Q: What does LDA give for B2 potassium hydride ((001) biaxial strain, ε = -1.2%) (remark: without LO-TO splitting)?
A: The top zone-centre optical mode is 513 cm⁻¹.

Q: What does r2SCAN give for the cesium potassium iridium hydride Cs2KIrH6 [Fm-3m] (remark: without LO-TO splitting)?
A: The top zone-centre optical mode is 1992 cm⁻¹.

Measurements on FeSi (cubic B20, P213) at ambient pressure find a highest zone-centre phonon of 436 cm⁻¹ (Raman scattering).
Q: What does PET-OMAD-S (machine-learned potential) give for CsCl-type iron monosilicide (9 GPa) (remark: without LO-TO splitting)?
A: The top zone-centre optical mode is 354 cm⁻¹.

Task: estimate the rev-vdW-DF2 result for ScLaPt2Al2 intermetallic [P-3m1] (12 GPa) (remark: without LO-TO splitting).
Answer: top zone-centre optical mode 366 cm⁻¹

Task: estimate the PBEsol result for Ba2ZnGa intermetallic [P4/mmm] (remark: without LO-TO splitting).
Answer: top zone-centre optical mode 110 cm⁻¹

Q: What does HSE06 give for LaRu intermetallic [P6_3/mmc] (remark: without LO-TO splitting)?
A: The top zone-centre optical mode is 300 cm⁻¹.

Task: estimate the r2SCAN result for MoBaPO6 [P312] (remark: not the ground state; without LO-TO splitting).
Answer: top zone-centre optical mode 790 cm⁻¹

Q: What does PET-OMAD-S (machine-learned potential) give for ScHfN [P-6m2] (remark: without LO-TO splitting)?
A: The top zone-centre optical mode is 586 cm⁻¹.

Q: What does PET-MAD-S 1.6 (machine-learned potential) give for V5Pd [Cmmm] (remark: without LO-TO splitting)?
A: The top zone-centre optical mode is 269 cm⁻¹.

Q: What does r2SCAN give for Mo2N [R-3m] (at 8 GPa) (remark: without LO-TO splitting)?
A: The top zone-centre optical mode is 651 cm⁻¹.

Task: estimate the PBEsol result for HfCs2Br5I [I4mm] (remark: without LO-TO splitting).
Answer: top zone-centre optical mode 195 cm⁻¹

Q: What does r2SCAN give for BaPbGe2O6 [Fm-3m] (remark: without LO-TO splitting)?
A: The top zone-centre optical mode is 716 cm⁻¹.

Task: estimate the PET-OMAD-S (machine-learned potential) result for Ag3SbSe3 [R3c] (remark: doubtful: it relaxed to a cell whose proportions differ from the given one's by over 8%; without LO-TO splitting).
Answer: top zone-centre optical mode 211 cm⁻¹

Q: What does PBEsol give for SnCdNa2STe3 [Cm] (remark: without LO-TO splitting)?
A: The top zone-centre optical mode is 300 cm⁻¹.

Task: estimate the SevenNet-0 (machine-learned potential) result for the copper cadmium gallium telluride CuCd2GaTe4 [I-42m] (remark: without LO-TO splitting).
Answer: top zone-centre optical mode 172 cm⁻¹

Q: What does SevenNet-0+D3(BJ) (machine-learned potential) give for magnesium metastannate [P2_1/m] (using the MgGeO3 cell parameters) (remark: without LO-TO splitting)?
A: The top zone-centre optical mode is 788 cm⁻¹.

Q: What does r2SCAN+D3(BJ) give for Ca2CO4 [Pnma] (using the Ca2SiO4 cell parameters) (remark: without LO-TO splitting)?
A: The top zone-centre optical mode is 986 cm⁻¹.

Q: What does rVV10 give for NOClF4 [I4cm] (1.5 GPa) (remark: without LO-TO splitting)?
A: The top zone-centre optical mode is 2147 cm⁻¹.

Task: estimate the PBEsol result for the sodium yttrium silver selenide NaY2AgSe4 [P2/m] (-1% uniaxial strain parallel to [010]) (remark: without LO-TO splitting).
Answer: top zone-centre optical mode 219 cm⁻¹

Task: estimate the HSE06 result for Ir2NiCuAl4 intermetallic [Cmmm] (remark: without LO-TO splitting).
Answer: top zone-centre optical mode 416 cm⁻¹

Task: estimate the BLYP result for BaPtGa intermetallic [P-6m2] (remark: without LO-TO splitting).
Answer: top zone-centre optical mode 150 cm⁻¹

Task: estimate the rVV10 result for selenious anhydride [P4_2/mbc] ((001) biaxial strain, ε = -2%) (remark: without LO-TO splitting).
Answer: top zone-centre optical mode 868 cm⁻¹

Q: What does PBEsol give for Zn3Se2Te [C222] (remark: without LO-TO splitting)?
A: The top zone-centre optical mode is 218 cm⁻¹.

In the lab, unstrained PbO2 (P42/mnm) shows a highest zone-centre phonon of 653 cm⁻¹ (Raman).
Task: estimate the LDA result for plumbic oxide [I4_1/amd] ((100) biaxial strain, ε = -1.5%) (remark: without LO-TO splitting).
Answer: top zone-centre optical mode 695 cm⁻¹